| crystal | space group | case | experiment | functional | result |
|---|---|---|---|---|---|
| SiC | Imm2, no. 44 | at 8 GPa | SiC (phase not stated) at ambient pressure: density 3.18 g/cm³ (ceramic, sintered) | r2SCAN | a 3.033 Å; cell parameter along the b axis 5.580 Å; c-axis length 5.131 Å; ρ_calc 3.067 g/cc; average nearest-neighbor distance ⟨d_NN⟩ 1.731 Å; minimum distance from C to its nearest neighbors 1.607 Å |
| LaFe2Si2 | I4/mmm, no. 139 | - | a = 4.042, c = 10.14 Å (X-ray diffraction) | PBEsol | a 4.009 Å; c-axis length 9.786 Å; ρ_calc 6.477 g/cc; average nearest-neighbor distance ⟨d_NN⟩ 2.440 Å |
| Cu2CdSnTe4 | I-42m, no. 121 | - | a = 6.198, c = 12.256 Å (tetragonal), density 6.127 g/cm³ (stannite, 300 K, X-ray) | r2SCAN | a 6.253 Å; c-axis length 12.37 Å; ρ_calc 5.962 g/cc; average nearest-neighbor distance ⟨d_NN⟩ 2.644 Å; minimum distance from Te to its nearest neighbors 2.585 Å; longest Te–neighbour distance in the first coordination sphere 2.839 Å |
| Bi2O2Te | I4/mmm, no. 139 | (001) in-plane biaxial strain of +0.8% | unstrained Bi2O2Te (tetragonal layered, I4/mmm): a = 3.98, c = 12.7 Å | r2SCAN | a 4.020 Å; c-axis length 12.71 Å; ρ_calc 9.340 g/cc; average nearest-neighbor distance ⟨d_NN⟩ 2.569 Å; minimum distance from O to its nearest neighbors 2.348 Å; longest O–neighbour distance in the first coordination sphere 2.348 Å |
| c-TiS2 | - | - | TiS2 (P-3m1): density 3.22 g/cm³ (approximate) | r2SCAN | a 9.813 Å; ρ_calc 3.149 g/cc; average nearest-neighbor distance ⟨d_NN⟩ 2.427 Å |
| ZrPt2S2Te4 | P3m1, no. 156 | - | - | r2SCAN+rVV10 | a 3.842 Å; c-axis length 17.03 Å; ρ_calc 8.053 g/cc; average nearest-neighbor distance ⟨d_NN⟩ 2.668 Å; minimum distance from Zr to its nearest neighbors 2.882 Å; longest Zr–neighbour distance in the first coordination sphere 2.882 Å |
| V2Cr3 | I4/mmm, no. 139 | - | - | r2SCAN | a 2.878 Å; c-axis length 14.46 Å; ρ_calc 7.151 g/cc; average nearest-neighbor distance ⟨d_NN⟩ 2.471 Å; minimum distance from Cr to its nearest neighbors 2.440 Å; longest Cr–neighbour distance in the first coordination sphere 2.530 Å |
| ZrCo2P2 | P-3m1 | +1% uniaxial strain along [11-20] | - | r2SCAN | a 3.644 Å; c-axis length 6.031 Å; ρ_calc 6.447 g/cc; average nearest-neighbor distance ⟨d_NN⟩ 2.273 Å; minimum distance from Co to its nearest neighbors 2.173 Å; longest Co–neighbour distance in the first coordination sphere 2.187 Å |
| Hf4Ru | I4/m | at 6 GPa | - | r2SCAN | a 7.695 Å; c-axis length 3.233 Å; ρ_calc 14.14 g/cc; average nearest-neighbor distance ⟨d_NN⟩ 2.762 Å; mean distance d_avg of the 8 nearest atoms from the Ru site 2.762 Å |
| HfCuSn | P6_3mc, no. 186 | - | a = 4.437, c = 6.387 Å (polycrystal, powder X-ray diffraction) | r2SCAN | a 4.446 Å; c-axis length 6.433 Å; ρ_calc 10.88 g/cc; average nearest-neighbor distance ⟨d_NN⟩ 2.681 Å |
| 1T-HfS2 | P-3m1, no. 164 | under uniaxial strain of -0.75% in the [11-20] direction | unstrained HfS2 (P-3m1): a = 3.635, c = 5.856 Å; unstrained HfS2 (hexagonal, P-3m1): density 6.03 g/cm³ (theoretical density) | r2SCAN+D3(BJ) | a 3.617 Å; c-axis length 5.872 Å; ρ_calc 6.083 g/cc; average nearest-neighbor distance ⟨d_NN⟩ 2.530 Å; minimum distance from S to its nearest neighbors 2.530 Å; longest S–neighbour distance in the first coordination sphere 2.536 Å |
| CaAuLi | Cm, no. 8 | - | - | r2SCAN | a 9.005 Å; cell parameter along the b axis 7.518 Å; c-axis length 4.473 Å; ρ_calc 6.164 g/cc; average nearest-neighbor distance ⟨d_NN⟩ 2.797 Å; average distance between Ca and its 12 nearest neighbours 3.250 Å |
| BrF5 | Cmc21 | at 3 GPa | BrF5 (Cmc21) at ambient pressure: density 3.09 g/cm³ (212 K) | r2SCAN+D3(BJ) | a 6.036 Å; cell parameter along the b axis 6.790 Å; c-axis length 7.563 Å; ρ_calc 3.748 g/cc; average nearest-neighbor distance ⟨d_NN⟩ 1.765 Å; minimum distance from F to its nearest neighbors 1.711 Å |
| Ca2PF | Pmmn, no. 59 | (001) in-plane biaxial strain of +2% | - | HSE06 | a 3.966 Å; cell parameter along the b axis 4.364 Å; c-axis length 10.10 Å; ρ_calc 2.472 g/cc; average nearest-neighbor distance ⟨d_NN⟩ 2.619 Å; minimum distance from F to its nearest neighbors 2.332 Å |
| L12-ordered Fe3Pt | - | (111) in-plane biaxial strain of -1.5% | unstrained Fe3Pt (L1_2 cubic, Pm-3m): a = 3.73 Å | r2SCAN | a 3.739 Å; ρ_calc 11.53 g/cc; average nearest-neighbor distance ⟨d_NN⟩ 2.608 Å; minimum distance from Fe to its nearest neighbors 2.608 Å; longest Fe–neighbour distance in the first coordination sphere 2.680 Å; strain along the (111) plane normal 2.543 % |
| Ga2Al2BAs5 | R3m, no. 160 | - | - | r2SCAN | a 3.900 Å; c-axis length 47.96 Å; ρ_calc 4.565 g/cc; average nearest-neighbor distance ⟨d_NN⟩ 2.336 Å |
| CaSnO2S | P4mm, no. 99 | - | - | r2SCAN | a 3.849 Å; c-axis length 5.794 Å; ρ_calc 4.311 g/cc; average nearest-neighbor distance ⟨d_NN⟩ 2.187 Å |
| Al3P2As | Imm2, no. 44 | at 1 GPa | - | r2SCAN | a 3.902 Å; cell parameter along the b axis 11.71 Å; c-axis length 5.517 Å; ρ_calc 2.871 g/cc; average nearest-neighbor distance ⟨d_NN⟩ 2.373 Å; minimum distance from Al to its nearest neighbors 2.362 Å |
| 9R perovskite BaSiO3 | - | - | BaSiO3 (P212121): density 4.4 g/cm³ | r2SCAN | a 5.552 Å; c-axis length 19.97 Å; ρ_calc 5.985 g/cc; average nearest-neighbor distance ⟨d_NN⟩ 2.008 Å; minimum distance from Si to its nearest neighbors 1.789 Å; longest Si–neighbour distance in the first coordination sphere 1.859 Å |
| Ca2Co4B4ON | Cmmm, no. 65 | under uniaxial strain of +2.4% in the [100] direction | - | r2SCAN | a 4.996 Å; cell parameter along the b axis 10.24 Å; c-axis length 4.866 Å; ρ_calc 5.190 g/cc; average nearest-neighbor distance ⟨d_NN⟩ 1.828 Å; minimum distance from O to its nearest neighbors 1.559 Å |
| Al2PAs | P3m1 | -1.2% biaxial strain in the (0001) plane | - | r2SCAN | a 3.885 Å; c-axis length 6.502 Å; ρ_calc 3.124 g/cc; average nearest-neighbor distance ⟨d_NN⟩ 2.384 Å; minimum distance from P to its nearest neighbors 2.374 Å; longest P–neighbour distance in the first coordination sphere 2.376 Å |
| InGa3AsSb3 | R3m | - | - | r2SCAN | a 4.333 Å; c-axis length 42.62 Å; ρ_calc 5.494 g/cc; average nearest-neighbor distance ⟨d_NN⟩ 2.608 Å; minimum distance from As to its nearest neighbors 2.461 Å; longest As–neighbour distance in the first coordination sphere 2.600 Å |
| InAl4BAs6 | P3m1, no. 156 | - | - | r2SCAN | a 3.975 Å; c-axis length 19.57 Å; ρ_calc 4.235 g/cc; average nearest-neighbor distance ⟨d_NN⟩ 2.382 Å |
| CdHg2Zn2Se5 | I-4m2, no. 119 | - | - | HSE06 | a 4.211 Å; c-axis length 30.14 Å; ρ_calc 6.460 g/cc; average nearest-neighbor distance ⟨d_NN⟩ 2.572 Å |
| HgZn3SeTe3 | Pmm2 | - | - | HSE06 | a 4.337 Å; cell parameter along the b axis 8.715 Å; c-axis length 6.110 Å; ρ_calc 6.173 g/cc; average nearest-neighbor distance ⟨d_NN⟩ 2.607 Å; minimum distance from Te to its nearest neighbors 2.653 Å |
| Li2AgAuTiS4 | I222, no. 23 | - | - | r2SCAN | a 5.818 Å; cell parameter along the b axis 5.961 Å; c-axis length 10.80 Å; ρ_calc 4.386 g/cc; average nearest-neighbor distance ⟨d_NN⟩ 2.392 Å |
| ScAgS2 | P3m1, no. 156 | - | - | HSE06 | a 3.785 Å; c-axis length 6.774 Å; ρ_calc 4.285 g/cc; average nearest-neighbor distance ⟨d_NN⟩ 2.518 Å |
| InAl2P3 | I-4m2, no. 119 | under uniaxial strain of +3% in the [001] direction | - | r2SCAN | a 3.928 Å; c-axis length 17.36 Å; ρ_calc 3.246 g/cc; average nearest-neighbor distance ⟨d_NN⟩ 2.412 Å; minimum distance from P to its nearest neighbors 2.384 Å; longest P–neighbour distance in the first coordination sphere 2.539 Å |
| Ba2ZrTiO6 | Fm-3m | - | - | r2SCAN | a 8.191 Å; ρ_calc 6.162 g/cc; average nearest-neighbor distance ⟨d_NN⟩ 2.181 Å; minimum distance from Zr to its nearest neighbors 2.108 Å; longest Zr–neighbour distance in the first coordination sphere 2.108 Å |
| GaAlSeS | P3m1 | -2% biaxial strain in the (0001) plane | - | r2SCAN+D3(BJ) | a 3.594 Å; c-axis length 8.031 Å; ρ_calc 3.840 g/cc; average nearest-neighbor distance ⟨d_NN⟩ 2.363 Å; minimum distance from Se to its nearest neighbors 2.419 Å; longest Se–neighbour distance in the first coordination sphere 2.419 Å |
| LiLa2NbO6 | R3, no. 146 | - | - | PBEsol | a 5.660 Å; c-axis length 13.43 Å; ρ_calc 6.332 g/cc; average nearest-neighbor distance ⟨d_NN⟩ 2.063 Å |
| Au2AgSn | P4/mmm, no. 123 | - | - | r2SCAN | a 3.659 Å; c-axis length 5.779 Å; ρ_calc 13.32 g/cc; average nearest-neighbor distance ⟨d_NN⟩ 2.848 Å |